Calculated properties

Q: What does optB86b-vdW give for a sheet of GaS?
A: The electron affinity is 4.12 eV.

Q: What does r2SCAN+rVV10 give for orthorhombic germanium monosulfide (Pnma, orthorhombic)?
A: The calculated smallest direct gap is 1.330 eV.
In experiments on it, the smallest direct gap is 1.6 eV (single crystal, room-temperature absorption).

Q: What does DFT (PBE) give for the (010) surface of IrPtGe$_{2}$ (Pmc2$_{1}$, orthorhombic) (12.6 Å film)?
A: The mean distance to the nearest neighbour is 2.467 Å, the distance between the film's outermost nuclei is 11.09 Å and the shortest distance between two atoms is 2.432 Å.

Q: What does DFT (PBEsol) give for Si$_{\mathrm{Sn}}$ (q = 0) (next to 1 Si and 3 Sn) in Sn$_{3}$Si$_{5}$ (P1, triclinic) (32-atom cell)?
A: The density of states within about 0.4 eV of the Fermi level is 0.148 states/eV per atom.

Q: What does DFT (PBE) give for the (11-20) surface of CuPt-ordered InAlP2 (R3m) (4.0 Å film)?
A: The ionization energy is 5.75 eV.

Q: What does DFT (PBEsol) give for TiTaNbC$_{3}$ (I4mm, tetragonal)?
A: The lattice constant a is 3.115 Å and the lattice constant c is 13.19 Å.

Q: What does DFT (PBE) give for Sn$_{3}$Si$_{2}$CGe$_{4}$ (Imm2, orthorhombic) (remark: doubtful: it includes the strain energy of another functional's geometry)?
A: The energy of formation is 0.23 eV/atom.

Task: estimate the optB88-vdW result for Si$_{\mathrm{P}}$ in cristobalite-like boron phosphate (1 in 5) (remark: doubtful: it includes the strain energy of another functional's geometry).
Answer: substitution energy 0.91 eV

Q: What does PBE+D3(BJ) give for Au substituting for Mg (14-fold site) in K2Mg5Sn3 (I4/mmm) (20% Au)?
A: The density of states within about 0.4 eV of the Fermi level is 0.400 states/eV per atom.

Q: What does DFT (PBE) give for the (100) surface of LiCoAs (P4/nmm, tetragonal) (5.6 Å film)?
A: The calculated band gap is 0.00 eV.

Q: What does DFT (PBEsol) give for the (10$\bar{1}$0) surface of 3R-CuRhO$_{2}$ (5.4 Å film)?
A: The work function is 5.06 eV.

Q: What does PBE+D3(BJ) give for an isolated sheet of LaScTe$_{3}$ (P3m1, trigonal) (2 layers)?
A: The cleavage energy is 0.40 J/m2.